Computed values

crystal	space group	case	method	result	lab value
monoclinic AlScGe2O7	C2, No. 5	-	r2SCANh	calculated min. direct gap 5.759 eV	-
3C-aluminium nitride	-	-	r²SCAN	calculated min. direct gap 4.840 eV	AlN (F-43m): smallest direct gap = 5.93 eV (film, spectroscopic ellipsometry)
tetragonal CsK2OCl	P4/mbm, No. 127	on the lattice of RbK2OCl	v2-sregTM	calculated min. direct gap 0.456 eV	-
orthorhombic Ga2AsSb	Pmm2, No. 25	on the lattice of Al2AsSb	TASK	calculated min. direct gap 0.495 eV	unstrained GaAs0.5Sb0.5 (alloy, F-43m): band gap = 0.81 eV
chalcopyrite copper gallium disulfide	-	-3% uniaxial strain along [110]	HSE06	calculated min. direct gap 2.201 eV; E_strained − E_unstrained 5.538 meV per atom; applied uniaxial stress (σ > 0 for tension) -3.119 GPa	unstrained CuGaS2 (chalcopyrite, I-42d): band gap = 2.4 eV (300 K)
orthorhombic MgZnTe2	Pmc2_1, No. 26	-	GGA-PBEsol	calculated min. direct gap 1.593 eV	-
Föppl-structure dilithium peroxide	-	+1.6% biaxial strain in the (0001) plane, other dimensions held	HSE06	calculated min. direct gap 4.293 eV	unstrained LiO (P63/mmc): optical gap = 3.0 eV (powder, 295 K, UV/Vis diffuse reflectance)
tetragonal BaMgAsF	P4/nmm, No. 129	-	LDA	calculated min. direct gap 1.461 eV	-
Cs2AgCl7	I4/mmm	+2.4% uniaxial strain along [001], other dimensions held	AM05	calculated min. direct gap 0.966 eV	-
monoclinic MgCu2SnSe3Te	Cm, No. 8	-	HSE06	calculated min. direct gap 0.946 eV	-
monoclinic ZnIn2GeN4	Pm, No. 6	-	r²SCAN	calculated min. direct gap 0.165 eV	-
B3 magnesium selenide	-	-1.5% biaxial strain in the (110) plane	GGA-PBEsol	calculated min. direct gap 2.494 eV	unstrained MgSe (zincblende, F-43m): band gap = 4.0 eV